Simulation summary

crystal	symmetry	case	method	remark	result	observed
Mg2HgS2Se	P3m1	Sb substituting for Se, 1 in 4	TPSS	doubtful: the moment doesn't fit the electron count, so bands are partly filled on this k-mesh	total spin moment per cell 0.556 Bohr magnetons; largest atomic spin magnetic moment 0.106 Bohr magnetons	-
Cd3HgCl5Br3	Cm	sheet, 2 layers	PBEsol+D3(BJ)	doubtful	VBM depth below vacuum 7.4 eV	-
Co-Ni compound CoNi	P$\bar{6}$m2, no. 187	(11$\bar{2}$0)-oriented surface, slab thickness = 7.3 Å	DFT-r2SCAN	-	work function 4.3 eV	-
TiSnS$_4$ (titanium tin sulfide)	P2/m, no. 10	2D sheet, 1-layer	DFT (LDA)	-	electronic density of states near the Fermi level (within about 0.2 eV) 0.200 states/eV per atom	-
Ag$_2$TaSbO$_6$	R$\bar{3}$, no. 148	-	DFT-PBE	-	calculated energy band gap 1.6 eV	-
ordered WSe$_{1.75}$Te$_{0.25}$	Pm, no. 6	neutral Te-on-Se antisite (site 7 of 7), 24-site supercell, all Δμ = 0 relative to the elemental phases	rSCAN	doubtful: it includes the strain energy of another functional's geometry	E$_f$ 1.1 eV	-
SnPtSSe3	C2/m	-	rev-vdW-DF2	-	electron effective mass 0.63 m0	-
TaNb$_2$WO$_8$ (tantalum niobium tungsten oxide)	P$\bar{1}$, no. 2	-	DFT-PBEsol	-	mean interatomic distance between tantalum and its 6 nearest neighbouring atoms 2.036 Å	-
orthorhombic lanthanum scandium oxide	-	-	PET-OMat-S+D3(BJ) (machine-learned potential)	-	mean atomic volume 13 Å^3/atom	volume 13.31 Å³/atom (diffraction)
LiAg$_3$Be$_4$P$_4$ (lithium silver beryllium phosphide)	I4mm, no. 107	-	DFT-PBE	-	formation enthalpy -0.2 eV/atom	-
rock-salt CaTe	Fm-3m	neutral Te vacancy, 32-atom cell	DFT-PBE	-	average outward displacement of the defect's nearest neighbors -0.061 Å; largest host-atom relaxation distance 0.061 Å	-
ordered PdGe$_{0.5}$Si$_{0.5}$ (100)	Pmn2$_1$, no. 31	slab thickness = 3.5 Å	DFT-PBEsol	-	work function 4.8 eV	-
ordered Ge$_{0.5}$Si$_{2.5}$C (11$\bar{2}$0)	R3m, no. 160	slab thickness = 6.5 Å	PBE+D3(BJ)	-	work function 4.6 eV	-
hexagonal graphite (carbon)	-	2D sheet, 2-layer-thick film	r2SCAN+rVV10	without LO-TO splitting	highest phonon wavenumber at q = 0 (without LO–TO splitting) 1605 cm⁻¹	-
La$_2$AgCuSb$_4$ (lanthanum silver copper antimonide)	P$\bar{4}$m2, no. 115	-	DFT-PBEsol	doubtful	electronic density of states near the Fermi level (within about 0.4 eV) 0.302 states/eV per atom	-
iridium (110)	-	slab thickness = 5.5 Å	DFT-PBE	-	mean NN distance 2.573 Å; film thickness measured between the outermost atomic centers 3.751 Å; minimum distance between any two atoms 2.573 Å	-